Calculated properties

When rock-salt LaP is calculated with PBEsol, the volume is 26.7 Å³/atom. In the lab, it shows a volume of 27.34 Å³/atom (diffraction).
When ZnCu (Pmma) is calculated with LDA, the formation energy is -0.11 eV/atom. In the lab, ZnCu (β′, Pm-3m) shows a formation enthalpy of -23.45 kJ/mol (298 K).
We ran PBE+D3(BJ) on trigonal CaAl$_{2}$Ge$_{2}$ (P-3m1, No. 164) and found that its formation energy is -0.41 eV/atom.
We ran PET-OMat-S (machine-learned potential) on trigonal TaVN (P3m1, No. 156) and found that its formation energy is -0.87 eV/atom.
We ran PBEsol on half-Heusler LiInGe and found that its volume is 20.7 Å³/atom.
We ran PBEsol on HSE06 bands+SOC on trigonal GaBPSb (P3m1, No. 156) and found that its electron mobility at 300 K (mean over directions) is 169.6 cm²/(V s), its electron mobility at 300 K (in the basal plane) is 176.7 cm²/(V s), its electron mobility at 300 K (along c) is 155.4 cm²/(V s), its electron mobility at 300 K (in the strained plane, on average) is 176.7 cm²/(V s), its electron mobility at 300 K (normal to the strained plane) is 155.4 cm²/(V s) and its hole mobility at 300 K (mean over directions) is 1832 cm²/(V s).
We ran LAK on AgBiTe2 (R-3m) and found that its density of states within about 0.2 eV of the Fermi level is 0.102 states/eV per atom.
We ran PET-OMAD-S (machine-learned potential) on LaAgSb2 (P4/nmm) (at 8 GPa) and found that its shear modulus (Hill average) is 42.87 GPa, its Young's modulus (Hill average) is 112.0 GPa, its elastic constant C11 is 150.3 GPa, its elastic constant C12 is 87.22 GPa, its elastic constant C13 is 69.66 GPa and its elastic constant C33 is 121.5 GPa.
We ran PBEsol on InAuPdGe (P3m1) (remark: without LO-TO splitting) and found that its highest zone-center phonon is 170 cm-1.
When trigonal AuCuGe$_{2}$ (P-3m1, No. 164) is calculated with PET-MAD-S 1.6 (machine-learned potential), the bulk modulus is 103 GPa.
We ran PBEsol on GaAl2As3 (P3m1) and found that its formation energy is -0.39 eV/atom.
When stishovite (SiO2) (P42/mnm) (at 4 GPa) is calculated with PBEsol, the volume is 7.8 Å³/atom. Experimentally, SiO2 (P42/mnm) at ambient pressure has a volume of 7.77 Å³/atom (diffraction).
We ran PBEsol on ZrAgCuAl (P4mm) and found that its bulk modulus is 124 GPa.
When tetragonal Sb$_{2}$GaP$_{2}$As (I-4m2, No. 119) is calculated with PBE+D3(BJ), the volume is 26.0 Å³/atom.
We ran GFN1-xTB (tight binding) on fluorite-type CoSi$_{2}$ (Fm-3m, No. 225) (-3% strain applied along the [001] axis) and found that its volume is 13.6 Å³/atom. Experiment gives unstrained CoSi2 (Fm-3m) a volume of 12.87 Å³/atom (diffraction).
We ran PBEsol on GaAl2AsSb2 (Cm) and found that its lattice constant a is 14.05 Å, its lattice constant b is 4.236 Å, its lattice constant c is 5.986 Å, its density is 4.556 g/cm³, its mean distance to the nearest neighbour is 2.530 Å and its β of the conventional cell is 115.2 °.
We ran PBEsol on NaCl-type CsI and found that its shear modulus (Hill average) is 4.47 GPa, its Young's modulus (Hill average) is 11.69 GPa, its elastic constant C11 is 25.01 GPa, its elastic constant C12 is 2.61 GPa, its elastic constant C44 is 2.15 GPa and its highest zone-centre vibration of the computed cell is 64.89 cm⁻¹. In the lab, CsI (Pm-3m) shows a Young's modulus of 18 GPa. In the lab, CsI (cubic, Pm-3m) shows a shear modulus of 7.1 GPa (polycrystal, 293 K).
When FeSi-type PtAl (at a pressure of 7.5 GPa) is calculated with PBEsol, the bulk modulus is 239 GPa.
We ran LDA on cubic ordered AlSb$_{0.75}$As$_{0.25}$ (P-43m, No. 215) and found that its electron effective mass is 0.17 m_e.
When tetragonal B$_{2}$NP (P-4m2, No. 115) is calculated with PET-MAD-S 1.6 (machine-learned potential), the shear modulus (Hill average) is 186.1 GPa, the Young's modulus (Hill average) is 439.0 GPa, the elastic constant C11 is 444.4 GPa, the elastic constant C12 is 63.91 GPa, the elastic constant C13 is 141.2 GPa and the elastic constant C33 is 490.4 GPa.
When tetragonal Na$_{2}$PtH$_{4}$ (I4/mmm, No. 139) is calculated with PBEsol, the lattice constant a is 5.192 Å, the lattice constant c is 6.643 Å, the density is 4.545 g/cm³, the mean distance to the nearest neighbour is 1.887 Å, the shortest distance from Na to its first shell of neighbours is 2.482 Å and the longest distance from Na to its first shell of neighbours is 2.482 Å. In the lab, it shows a = 5.274, c = 6.788 Å (powder diffraction).
We ran PET-MAD-S 1.6 (machine-learned potential) on rock-salt ZrC (Fm-3m) and found that its longitudinal speed of sound in a polycrystal is 8.010 km/s, its transverse speed of sound in a polycrystal is 4.887 km/s and its elastic Debye temperature is 680.4 K. In the lab, it shows a longitudinal speed of sound of 8.24 km/s (298 K) and a Debye temperature of 649 K (calorimetric, per gram-atom of alloy, low-temperature heat capacity).
When antifluorite Na$_{2}$S (Fm-3m, No. 225) (+3% (110) biaxial strain) is calculated with PBE0@PBE, the calculated smallest direct gap is 3.959 eV.
When rhombohedral Hf$_{2}$CP (R3m, No. 160) is calculated with r2SCAN, the density of states within about 0.2 eV of the Fermi level is 0.459 states/eV per atom, the mean Fermi velocity is 4.086 10⁵ m/s, the Drude plasma energy (mean over directions) is 3.579 eV, the Drude plasma energy (in the basal plane) is 3.257 eV, the Drude plasma energy (along c) is 4.148 eV and the resistivity times mean free path, ρλ (mean over directions) is 17.30 10⁻¹⁶ Ω m².